crystal	symmetry	system	theory	remark	result	observed
MnRu	Imma, #74	-	r2SCAN meta-GGA	-	density of states within about 0.2 eV of the Fermi level 0.710 states/eV per atom; mean Fermi velocity 3.561 10⁵ m/s; spin polarisation near the Fermi level 17.81 %; largest spin moment on one atom 3.631 μB	-
Sc2CF2	R-3m, #166	-	rev-vdW-DF2	-	calculated smallest direct gap 1.364 eV	-
RbHfBr3	P63/mmc, #194	-	DFT (PBEsol)	-	energy of formation -1.4 eV per atom	-
pyrite-type PtN2	-	-1.5% biaxial (111) strain at constant perpendicular cell length	N12	doubtful	mean electron mass 0.76 electron masses	-
Mn3Ga2Si	Cmmm, #65	-	DFT-LDA	-	net moment 1.1 μB per atom	-
Hf4Si2CP	P-3m1, #164	-	HSE06 hybrid DFT	without LO-TO splitting	top optical phonon 529 cm⁻¹	-
CoGaB2O6	R-3, #148	spin-polarized, FM	DFT (PBEsol)	-	volume 9 Å³ per atom	-
Zn6STe5	P3m1	-	PET-OMat-S (machine-learned potential)	-	elastic constant C44 17.64 GPa; Poisson's ratio (Hill average) 0.301; longitudinal speed of sound in a polycrystal 3.703 km/s; transverse speed of sound in a polycrystal 1.974 km/s; elastic Debye temperature 216.3 K	-
C14H4Te12	P-1, #2	lattice fixed to that of C14H4Se12	HSE06+D3(BJ)	-	calculated band gap 0.0 eV	-
CsScS2	P63/mmc	-	SevenNet-l3i5 (machine-learned potential)	-	shear modulus (Hill average) 25.60 GPa; Young's modulus (Hill average) 65.02 GPa; elastic constant C11 81.95 GPa; elastic constant C12 30.22 GPa; elastic constant C13 26.98 GPa; elastic constant C33 92.10 GPa	-
Mg3YTe4	Cmmm, #65	+3% biaxial strain parallel to (001)	r2SCAN meta-GGA	-	reflectance at 589 nm 19.61 %; refractive index at 589 nm 2.571; extinction coefficient at 589 nm 0.202; refractive index at 193 nm 1.327; extinction coefficient at 193 nm 2.301	-
NaNbS3	Amm2, #38	-	r2SCAN meta-GGA	-	volume 24 Å³ per atom	-
Mn4PdPt	Amm2, #38	-	MACE-MPA-0 (machine-learned potential)	-	energy of formation 0.0 eV per atom	-
HfCu2	I4/mmm	-	rVV10	-	density of states within about 0.2 eV of the Fermi level 0.477 states/eV per atom; mean Fermi velocity 2.659 10⁵ m/s	-
rammelsbergite (NiAs2)	Pnnm	+1.5% biaxial strain in the (001) plane	DFT (PBEsol)	-	volume 16 Å³ per atom	unstrained NiAs2 (Pnnm): volume = 16.29 Å³/atom (diffraction)
C14H12O8S4	P-1	+2.4% uniaxial strain along [100]	M06-2X	-	calculated smallest direct gap 4.072 eV	-